Computed values

Compound & Symmetry & Case & lab value & Functional & Result \\
\hline
Ba$_{3}$LaO$_{4}$ & I4/mmm, tetragonal & - & - & HSE12s+SOC & electronic DOS in a window of about ±0.2 eV centered on the Fermi energy 0.199 states/eV per atom \\
MgAl2O4 spinel & Fd-3m & +1% uniaxial strain along [110] & unstrained MgAl2O4 (Fd-3m): volume 9.45 Å³/atom (diffraction) & MACE-MPA-0 (machine-learned potential) & volume 9.7 Å^3/atom \\
Co2PtPdSi2 & P4mm & - & - & HSE06 & K$_{0}$ 228 GPa \\
TiW$_{2}$Nb$_{3}$C$_{3}$ & R3, rhombohedral & - & - & vdW-DF3-opt1 & theoretical VBM–CBM gap 0.00 eV \\
NaAuBaTe$_{2}$ & P2/c, monoclinic & - & - & PBEsol & formation energy per atom -0.97 eV per atom \\
ZnGeS2 & R3m & - & - & PBEsol0 & theoretical minimum direct energy gap 2.674 eV \\
Mo$_{5}$Ge$_{2}$Si$_{3}$ & P4/mmm, tetragonal & - & - & HSE06 & electronic DOS in a window of about ±0.2 eV centered on the Fermi energy 0.821 states/eV per atom \\
BeZnS$_{2}$ & P-4m2, tetragonal & - & - & PET-MAD-S 1.6 (machine-learned potential) & Debye temperature from elastic wave velocities 485.0 K \\
CdHg$_{4}$SeTe$_{4}$ & R3m, rhombohedral & - & - & Stillinger-Weber (force field) & frequency of the lowest Γ-point optical mode (negative values denote imaginary frequencies) 23.29 cm^-1 \\
LuSc$_{3}$N$_{2}$O$_{3}$ & Cm, monoclinic & - & - & SevenNet-l3i5 (machine-learned potential) & transverse sound velocity v$_{t}$ of the polycrystalline aggregate 3.439 km/s; Debye temperature from elastic wave velocities 484.6 K \\
fergusonite LaNbO$_{4}$ & C2/c, monoclinic & -1.2% biaxial strain parallel to (001) & LaNbO4 (monoclinic fergusonite, C2/c): a = 5.558, b = 11.529, c = 5.201 Å (300 K, I2/a setting, powder XRD, on the paper's own axes); unstrained LaNbO4 (monoclinic, C2/c): density 5.906 g/cm³ (powder, X-ray density, XRD unit cell) & r2SCAN & unit-cell parameter a 7.324 angstrom; cell length b 11.43 angstrom; lattice parameter c 5.209 angstrom; ρ 5.922 g/cm^3; avg. NN distance r$_{NN}$ 1.974 angstrom; shortest Nb–neighbor distance in the first coordination shell 1.851 angstrom \\
Fe$_{2}$Co & I4/mmm, tetragonal & at 4 gigapascals & - & OFR2 & magnetization M 2.34 μ_B/atom \\
W$_{2}$IrCo & P4/mmm, tetragonal & - & - & WC & electronic DOS in a window of about ±0.2 eV centered on the Fermi energy 0.606 states/eV per atom; mean Fermi speed 5.028 10⁵ m/s \\
Ca$_{3}$GaO & Pm-3m, cubic & +1.6% biaxial strain parallel to (001) & - & r2SCAN+rVV10 & electronic DOS in a window of about ±0.2 eV centered on the Fermi energy 0.636 states/eV per atom \\
TaVCu6Zn4 & I4/mmm & - & - & r2SCAN & formation energy per atom -0.04 eV per atom \\
Rh$_{2}$CuZn$_{3}$ & Cmmm, orthorhombic & in the Rh$_{2}$AgZn$_{3}$ lattice & - & optB88-vdW & electronic DOS in a window of about ±0.2 eV centered on the Fermi energy 0.195 states/eV per atom \\